GGA-PBEsol predicts that Li2PbZrSe4 (space group Pmm2) has a theoretical bandgap of 0.2 eV.
HSE06@PBE predicts that CsBr (space group P6_3/mmc, No. 194) has a theoretical bandgap of 5.2 eV. Measurements on CsBr (Pm-3m) find a band gap of 7.3 eV.
MEAM (force field) gives μ-Nb6Fe7 (space group R-3m, No. 166) (ε_biax = +2% in the (0001) plane, all other strains zero) a strain-induced change in total energy of 13.94 meV per atom and a mean biaxial stress (tension positive) of 7.340 GPa.
DFT-LDA gives Ga2PSb (space group P-4m2, No. 115) a volume per atom of 24 Å3/atom.
DFT-LDA gives Co3Ni2Si10 (space group C2/m, No. 12) an a-axis lattice constant of 12.42 angstrom, a unit-cell edge length b of 3.742 angstrom, a unit cell dimension c of 9.157 angstrom, a crystal density of 5.162 g/cc, a ⟨dNN⟩ of 2.275 angstrom and a β (conventional cell) of 119.6 degrees.
GGA-PBEsol predicts that alpha-Si3N4 has a theoretical bandgap of 4.5 eV. When it is measured, the optical gap is 5.6 eV (powder, diffuse reflectance edge).
SevenNet-l3i5 (machine-learned potential) predicts that GaSbTe3 (space group Immm, No. 71) has a lowest optical phonon frequency at Γ (imaginary shown as negative) of -42.61 1/cm.
SevenNet-0+D3(BJ) (machine-learned potential) predicts that Cs3K3O2Br2 (space group Fmmm) has a volume per atom of 33 Å3/atom.